DFT results

| Formula | Space group | Case | Method | Remark | Result | measured |
|---|---|---|---|---|---|---|
| Ga<sub>2</sub>RhLa<sub>5</sub> | #55 | - | r2SCAN+rVV10 | - | bulk modulus B<sub>0</sub> 49 GPa | - |
| Sc<sub>2</sub>Ba<sub>2</sub>O<sub>5</sub> | #55 | - | r2SCAN meta-GGA | - | crystal density 5.24 g cm⁻³; E<sub>compound</sub> − E<sub>competing</sub> phases 18 meV per atom; crystal binding energy relative to isolated atoms 6.35 eV atom⁻¹ | - |
| Sc3GeN2 | P63/mmc | - | Boltzmann equation in the hybrid HSE06 | without scattering by electrons; metallic, and in good metals electrons carry most of the heat; the lattice part leaves out scattering by electrons, so may be too high | electronic part of the thermal conductivity (WF law, r2SCAN, 300 K) 22.00 W m⁻¹ K⁻¹; max-to-min anisotropy ratio of the phonon thermal conductivity at 300 K from HSE06 BTE calculations 1.37; LTC in the most thermally resistive direction at 300 K from the phonon Boltzmann equation at the HSE06 level 6.89 W m⁻¹ K⁻¹; Tr(κ<sub>ph</sub>)/3 at 300 K at the HSE06 level 8.57 W m⁻¹ K⁻¹ | - |
| AlInN<sub>2</sub> | #33 | (100) face | r2SCAN meta-GGA | - | IP 5.38 eV | - |
| Zr2TiN | Immm | - | r2SCAN meta-GGA | - | electrical resistivity of a square nanowire 8 nm wide at 300 K (r2SCAN, with any SOC correction) 29.4 μΩ cm; electron transport relaxation time τ<sub>tr</sub> at 300 K (Drude model, r2SCAN, incl. any SOC correction) 11.2 fs; Ziman resistivity ρ<sub>e</sub>-ph at T = 77 K (r²SCAN plus SOC correction, if any) 4.41 μΩ cm; r2SCAN plasma energy including any spin-orbit correction 3.52 eV; (1/ρ)(dρ/dT) of the phonon-limited resistivity at 300 K in r2SCAN with any SOC correction 0.387 % per K; ratio of the resistivity along the least conductive direction to that along the most conductive 2.52 | - |
| HfNb2Mo | F-43m | - | r2SCAN meta-GGA | - | magnetization M 0.00 μ_B/atom | - |
| ilmenite-type MgGeO<sub>3</sub> | - | - | r2SCAN, quasi-harmonic to first order | - | r2SCAN-calculated average linear thermal expansivity at T = 300 K 7.3 ppm/°C; linear thermal expansivity α averaged from 300 K to 1000 K using the r2SCAN meta-GGA 9.2 ppm/°C; average Grüneisen parameter at 300 K (r2SCAN) 1.31; r2SCAN thermal pressure coefficient at 300 K 3.92 MPa/K | linear thermal expansion coefficient 7.77 10⁻⁶/K (333 K, X-ray powder diffraction) |
| Ga<sub>3</sub>Pt<sub>4</sub>La<sub>2</sub> | #64 | - | linear response in r2SCAN | - | total EPC strength 1.13 | - |
| sulvanite-type TaCu<sub>3</sub>Se<sub>4</sub> | - | - | r2SCAN meta-GGA | - | electronic dielectric constant 6.80 | - |
| GaCdAsS | #160 | - | DD-r2SCANH with spin-orbit coupling | - | calculated E<sub>gap</sub> 1.56 eV | - |
| Sn<sub>2</sub>ZnCdAs<sub>4</sub> | #82 | - | Boltzmann equation in r2SCAN+rVV10 | - | fraction of the phonon thermal conductivity carried by interband tunneling at 300 K (r2SCAN BTE) 0.98 %; κ<sub>L</sub> anisotropy (max/min) at 300 K from the r²SCAN phonon BTE 1.00; smallest eigenvalue of the κ<sub>L</sub> tensor at 300 K (r2SCAN-BTE) 10.27 W m⁻¹ K⁻¹; mean relative phonon linewidth at 300 K (BTE, r2SCAN) 1.29 %; r²SCAN+rVV10 κ<sub>l</sub>,avg at T = 300 K 10.28 W m⁻¹ K⁻¹ | - |
| W<sub>3</sub>TiP<sub>4</sub> | #6 | - | DFT (PBEsol) | - | G-modulus 121 GPa; modulus of elasticity in tension 302 GPa | - |
| MgAgAs-type SnAuSc | - | - | r2SCAN meta-GGA | - | crystal density 8.86 g cm⁻³; E<sub>compound</sub> − E<sub>competing</sub> phases -167 meV per atom | - |
| SmAgSe2 | P-421m | - | r2SCAN meta-GGA | - | enthalpy of formation -1.43 eV atom⁻¹ | - |
| alpha-SnSe | Pnma | - | G0W0 with spin-orbit coupling | - | calculated E<sub>gap</sub> 1.28 eV | band gap 0.86 eV (orthorhombic Pnma layered, 300 K, earlier reports) |
| RbNaTa2O6 | P4/mmm | - | DD-RSH-CAM with spin-orbit coupling | - | calculated DD-RSH-CAM E<sub>g</sub>(min. direct) − E<sub>g</sub>(fundamental) 0.31 eV | - |
| Ti<sub>2</sub>Zr<sub>2</sub>C<sub>3</sub> | #12 | (201) face | r2SCAN meta-GGA | - | workfunction 3.41 eV | - |
| Ag2ZnGeTe4 | I-4 | - | r2SCAN+rVV10 | - | magnetization M 0.00 μ_B/atom | - |
| Ba2NiUO6 | Fm-3m | - | r2SCAN+U with the gap of HSE06, with independent particles | - | film extinction coefficient at 193 nm 0.68; refractive index n of the film at 193 nm 2.27 | - |
| SnIn<sub>4</sub>Se<sub>8</sub> | #160 | - | r2SCAN+rVV10 | - | bulk modulus B<sub>0</sub> 48 GPa | - |
| InCdSbTe | #31 | - | HSE06 hybrid DFT | - | calculated E<sub>gap</sub> 0.78 eV | - |
| Sn<sub>4</sub>CoLa<sub>2</sub> | #38 | (113) face | r2SCAN meta-GGA | - | E<sub>surf</sub> 0.84 J m-2 | - |
| Nb<sub>2</sub>NiMg<sub>2</sub>O<sub>8</sub> | #15 | - | r2SCAN+U | - | calculated E<sub>gap</sub> 3.49 eV | - |
| MgSrBaAs<sub>2</sub> | #36 | (010) face | r2SCAN+rVV10 | - | E<sub>surf</sub> 0.81 J m-2 | - |